DFT results

GGA-PBEsol run on Ca4PSbO in I4mm finished: softest optical mode frequency at q = 0 (negative if unstable) = 93.95 cm⁻¹
PBEsol+DMFT run on Pt8Ni2ZnHg in I4/mmm finished: largest long-lived d-shell local moment in the paramagnetic state = 0.452 μ_B, largest instantaneous d-shell magnetic moment = 1.092 μ_B, quasiparticle mass enhancement 1/Z = 1.411
LAK run on Au2Nb in P6/mmm finished: volume per atom = 18.1 Å^3/atom [experiment: volume = 16.69 Å³/atom (diffraction)]
DFT-LDA run on Zn4MgS4Te in R3m finished: volume per atom = 21.1 Å^3/atom